Simulation summary

orthorhombic carbonyl azide (Pnma, no. 62) / r2SCAN+rVV10 / G: 6 GPa / elastic modulus: 17 GPa
TaCuAl (Amm2) / r2SCAN meta-GGA / G: 112 GPa / elastic modulus: 280 GPa
Cu2SnS3 (Cc) / r2SCAN meta-GGA / magnetization M: 0.00 Bohr magnetons per atom
orthorhombic HfFeSb (Pnma, no. 62) / r2SCAN meta-GGA / G: 56 GPa / elastic modulus: 146 GPa
hexagonal CaCdGe (P-62m, no. 189) / the RPA on formation and cohesion (on r2SCAN's orbitals) / cohesive energy E_coh from ACFDT-RPA: 2.64 eV/atom / random-phase-approximation (RPA) formation energy: -0.498 eV/atom
tetragonal barium tungsten oxide / AFQMC on cohesion (against r2SCAN) / AFQMC correction to the cohesive energy: 0.00 eV/atom
monoclinic Cu6Sn5 / r2SCAN meta-GGA / bulk modulus B: 94 GPa; vs expt.: bulk modulus 84.4 GPa (ultrasonic pulse-echo)
Co2Ni6Cu3 (R-3m) / r2SCAN meta-GGA (remark: the magnetic order is undecided) / maximum local magnetic moment: 2.00 μB / magnetisation μ_0M: 0.71 T / absolute spin polarisation at the Fermi level: 58 % / E(lowest non-FM order) − E(FM): 0.0 meV per magnetic atom